First-principles data

| Crystal | Space group | System | Functional | Result | measured |
|---|---|---|---|---|---|
| hexagonal zinc metatitanate | - | - | PBEsol | unit-cell edge length a 5.068 angstrom; lattice parameter c 13.84 angstrom; calculated density 5.218 g/cm^3; mean nearest-neighbor separation 1.902 angstrom; average nearest-neighbor distance around Zn (CN = 6) 2.120 angstrom | a = 5.078, c = 13.924 Å (single crystal, single-crystal X-ray diffraction), density 5.12 g/cm³ (298 K) |
| SrTiO3 | Amm2 | Nb substituting for Ti, 25% Nb | PBEsol | unit-cell edge length a 3.929 angstrom; length of lattice vector b 5.556 angstrom; lattice parameter c 5.556 angstrom; ⟨d⟩ from the doped site to its 6 NNs 1.970 angstrom; ΔV_atom/V_atom 2.408 % | - |
| TaSi₄C₅ | No. 160 | N_{C} center (site 3 of 5), 1-in-20 replacement | PBEsol | unit-cell edge length a 3.118 angstrom; lattice parameter c 39.22 angstrom; ⟨d⟩ from the doped site to its 4 NNs 1.935 angstrom; ΔV_atom/V_atom -0.537 % | - |
| SnGeSb₄Se₈ | No. 8 | - | PBE+D3(BJ) | unit-cell edge length a 26.02 angstrom; length of lattice vector b 4.029 angstrom; lattice parameter c 6.981 angstrom; calculated density 5.970 g/cm^3; mean nearest-neighbor separation 2.783 angstrom; lattice parameter β (conventional cell) 95.12 degrees | - |